Computed values

| Crystal | Space group | experimental value | Method | Volume [Å3/atom] |
|---|---|---|---|---|
| B2 InPd | - | - | vdW-DF-cx | 17.2 |
| tetragonal ZnNa2Ge2Se6 | I4/mcm | volume = 25.62 Å³/atom (293 K, diffraction) | r²SCAN-L | 26.4 |